DFT results

Measurements on NbN (phase not stated) find a work function of 3.92 eV. Within DFT (PBE), the (10-10) surface of δ′-NbN (P63/mmc) (5.2 Å film) is found to have a work function of 3.52 eV. Within r2SCAN+rVV10, the (11-20) surface of SnGe3 (R3m) (6.3 Å film, hydrogen-capped) is found to have a calculated minimum direct band gap of 1.656 eV. Within r2SCAN meta-GGA, HgCd4Te2Se3 (Cm) is found to have a V/N of 31.5 A^3/atom. Within HSE06@PBE, the (001) surface of α-cristobalite GeO2 (P41212) (7.2 Å film) is found to have a conduction band minimum below the vacuum level of 5.29 eV. In the lab, Ni3Ga (Pm-3m) shows a = 3.576 Å. Within DFT (PBEsol), Ni3Ga (Pm-3m) is found to have a lattice parameter a of 3.529 Å, a density ρ of 9.287 g/cm3, a ⟨dNN⟩ of 2.495 Å and a minimum distance between any two atoms of 2.495 Å. Ta replacing W in MoWSe2Te2 (P3m1) (+2.25% biaxial strain in the (0001) plane, 1/4 doping) was studied in DFT (PBE) (remark: doubtful: it includes the strain energy of another functional's geometry), where its ΔE_sub equals -0.80 eV. TaSi5C6 (P3m1) was studied in GFN1-xTB (tight binding), where its polycrystalline shear modulus in the Voigt-Reuss-Hill approximation equals 101.6 GPa, its modulus of elasticity (Hill average) equals 258.3 GPa, its second-order elastic constant C11 equals 350.0 GPa, its second-order elastic constant C12 equals 122.7 GPa, its second-order elastic constant C13 equals 88.67 GPa and its second-order elastic constant C33 equals 390.1 GPa. SnGe2N4 (P21/m) was studied in DFT (PBEsol), where its density ρ equals 5.526 g/cm3, its ⟨dNN⟩ equals 1.866 Å, its lattice parameter a equals 8.269 Å, its b lattice parameter equals 3.190 Å, its c equals 8.338 Å and its angle β between the conventional lattice vectors a and c equals 119.0 degrees. The (11-20) surface plane of PbCdSeTe (P3m1) (film thickness 11.6 Å) was studied in optB88-vdW (remark: doubtful: it includes the strain energy of another functional's geometry), where its specific surface energy equals 0.25 J m-2. GaCoHf (P-62m) was studied in PET-OMat-S (machine-learned potential), where its V/N equals 15.3 A^3/atom. Cr replacing vanadium in trirutile VTa2O6 (on 1 of 4 sublattice sites) was studied in DFT (PBEsol) (remark: not the ground state; doubtful), where its ΔE_sub equals 1.02 eV. Within DFT (PBE), a two-dimensional crystal of WSSe (P-3m1) (thickness 1 layer) (remark: doubtful: it includes the strain energy of another functional's geometry) is found to have a formation energy of -0.69 eV per atom.